Task: estimate the DFT-PBE result for a (100) slab of titanium molybdenum silicide (TiMoSi2) (Pmn2_1, No. 31) (4.0 Å thick layer).
Answer: work function 4.42 eV

Task: estimate the DFT-HSE06 result for a 2D form of ordered W0.5Mo0.5SeTe (Pmn2_1, No. 31) (thickness of 2 layers) (remark: doubtful: the step to a band edge, which was taken from another method's bands, may not hold here).
Answer: work function 4.09 eV

Q: What does DFT-PBEsol give for bcc In(110) (5.4 Å thick layer)?
A: The work function is 4.09 eV.
In the lab, In (tetragonal, I4/mmm) shows a work function of 4.12 eV.

Task: estimate the rev-vdW-DF2 result for a 2D form of niobium tungsten sulfide (NbW2S6) (Cm, No. 8) (thickness of 2 layers).
Answer: work function 6.01 eV

Task: estimate the PW91 result for the (100) surface of KCoMnAs2 (I-4m2) (3.8 Å film).
Answer: work function 4.09 eV

Task: estimate the DFT-PBEsol result for a (010) slab of hafnium platinum silicide (HfPtSi) (Pnma, No. 62) (5.8 Å thick layer).
Answer: work function 4.61 eV

Q: What does DFT-PBEsol give for a neutral antimony vacancy (next to 6 Te) in a sheet of Sb2SeTe2 (supercell size: 35 atoms) (remark: doubtful)?
A: The work function is 5.45 eV.

Task: estimate the DFT-PBEsol result for orthorhombic Ti3Sn(001) (9.4 Å thick layer).
Answer: work function 4.35 eV

Task: estimate the DFT-PBEsol result for β-NiAl(110) (10.1 Å thick layer).
Answer: work function 4.85 eV
Experimentally, it has a work function of 4.8 eV (single crystal, (110) face).

Q: What does DFT-PBE give for a (110) slab of RuNiGaAl intermetallic (P4mm, No. 99) (8.4 Å thick layer)?
A: The work function is 4.77 eV.

Task: estimate the DFT (LDA) result for a (100) slab of barium manganese germanide (BaMnGe) (P4/nmm, No. 129) (7.9 Å thick layer) (remark: doubtful: this method may have relaxed the cell to another structure than the given one).
Answer: work function 2.67 eV

Task: estimate the DFT (LDA) result for fluorite-type CoSi2(111) (Fm-3m, No. 225) (9.3 Å thick layer).
Answer: work function 5.38 eV
As measured, CoSi2 (Fm-3m) has a work function of 4.55 eV (polycrystal).

Task: estimate the DFT-PBE result for a (11-20) slab of FePd intermetallic (R-3m, No. 166) (5.4 Å thick layer).
Answer: work function 4.42 eV

Q: What does DFT-PBE give for a (10-10) slab of MoAl5 intermetallic (P6_322, No. 182) (12.8 Å thick layer)?
A: The work function is 4.05 eV.

Task: estimate the DFT (LDA) result for a (010) slab of copper gold telluride (CuAuTe) (Cmcm, No. 63) (17.7 Å thick layer).
Answer: work function 4.38 eV

Task: estimate the DFT (LDA) result for a (11-20) slab of ruthenium tungsten nitride (RuWN2) (P3m1, No. 156) (7.1 Å thick layer).
Answer: work function 4.86 eV

Q: What does DFT-PBE give for C54-TiSi2(001) (6.4 Å thick layer)?
A: The work function is 3.77 eV.
When TiSi2 (Fddd) is measured, the work function is 4 eV.

Q: What does DFT (LDA) give for ordered Hf0.5Zr0.5As2(100) (Pmn2_1, No. 31) (5.5 Å thick layer)?
A: The work function is 4.76 eV.

Q: What does PW91 give for a (110) slab of CdIn intermetallic (P4/nmm, No. 129) (4.5 Å thick layer)?
A: The work function is 3.86 eV.

Q: What does DFT-PBEsol give for the (110) surface of Ta (Im-3m) (7.0 Å film)?
A: The work function is 4.89 eV.
Experimentally, it has a work function of 4.8 eV (single crystal, (110) face, linear temperature fit extrapolated to 0 K, thermionic emission).

Task: estimate the DFT-PBE result for a neutral Nb vacancy in a sheet of NbO2 (under +1% of biaxial strain in its plane, 36-atom cell) (remark: doubtful).
Answer: work function 6.65 eV

Q: What does DFT-PBEsol give for the (001) surface of MnP-type IrSi (Pnma) (6.3 Å film)?
A: The work function is 4.96 eV.
In the lab, IrSi (Pnma) shows a work function of 5.08 eV (photoemission in UHV).

Task: estimate the DFT-r2SCAN result for a thin film exposing the (001) face of titanium carbide (TiC) (t ≈ 9 Å, outermost Ti atoms replaced with Hf).
Answer: work function 3.94 eV

Task: estimate the DFT-PBEsol result for a (11-20) slab of titanium tantalum carbide (TiTaC) (R3m, No. 160) (4.6 Å thick layer).
Answer: work function 3.48 eV

Q: What does DFT-PBEsol give for a (10-10) film of Sr (about 7 Å thick)?
A: The work function is 2.58 eV.

Task: estimate the DFT (LDA) result for a sheet of TiBr3 (R-3) (2 layers).
Answer: work function 5.16 eV

Task: estimate the DFT-PBE result for a thin film exposing the (0001) face of Tl (t ≈ 14 Å, outermost Tl atoms replaced with Al).
Answer: work function 3.99 eV

Task: estimate the DFT-PBEsol result for L10 IrV(110) (P4/mmm, No. 123) (9.6 Å thick layer).
Answer: work function 4.82 eV

Task: estimate the PW91 result for a (010) slab of titanium platinum silicide (TiPtSi) (Pnma, No. 62) (9.4 Å thick layer).
Answer: work function 4.68 eV

Task: estimate the DFT (LDA) result for a (100) slab of titanium ruthenium oxide (TiRuO4) (P-42_1m, No. 113) (4.7 Å thick layer).
Answer: work function 6.35 eV

Task: estimate the r2SCAN+rVV10 result for hcp Cd(10-10) (12.7 Å thick layer).
Answer: work function 4.23 eV
In experiments on Cd (A3, P63/mmc), the work function is 4.1 eV.

Task: estimate the DFT-PBE result for ordered W0.5Mo0.5C(10-10) (P-3m1, No. 164) (5.1 Å thick layer).
Answer: work function 4.59 eV